Calculated properties

## TaCl3 (space group C2/m)
r²SCAN-L results
cell volume per atom: 24.2 Å3/atom
measured: TaCl3 (Fd-3m): volume 41.17 Å³/atom (diffraction)

## Pb7Bi4Se13 (space group C2/m)
vdW-DF-cx results
cell volume per atom: 28.8 Å3/atom
measured: volume 28.43 Å³/atom (100 K, diffraction)

## orthorhombic Au₃Tm (space group Pmmn)
vdW-DF2 results
cell volume per atom: 22.2 Å3/atom
measured: volume 18.83 Å³/atom (diffraction)

## perovskite CrSmO₃
B3LYP results
cell volume per atom: 11.6 Å3/atom
measured: CrSmO3 (Pm-3m): volume 11.50 Å³/atom (diffraction)

## cubic Ni₃S₄ (space group Fd3̄m)
r²SCAN-L results
cell volume per atom: 15.1 Å3/atom
measured: volume 16.05 Å³/atom (diffraction)

## cubic K₂HgC₄N₄ (space group Fd3̄m)
PBEsol results
cell volume per atom: 23.7 Å3/atom
measured: volume 23.61 Å³/atom (diffraction)

## trirutile Ta₂ZnO₆
PBE0 results
cell volume per atom: 11.5 Å3/atom
measured: Ta2ZnO6 (Pbcn): volume 11.32 Å³/atom (diffraction)

## monoclinic NbF₅ (space group C2/m)
PBEsol results
remark: it relaxed far from the starting structure
cell volume per atom: 18.7 Å3/atom
measured: volume 14.72 Å³/atom (diffraction)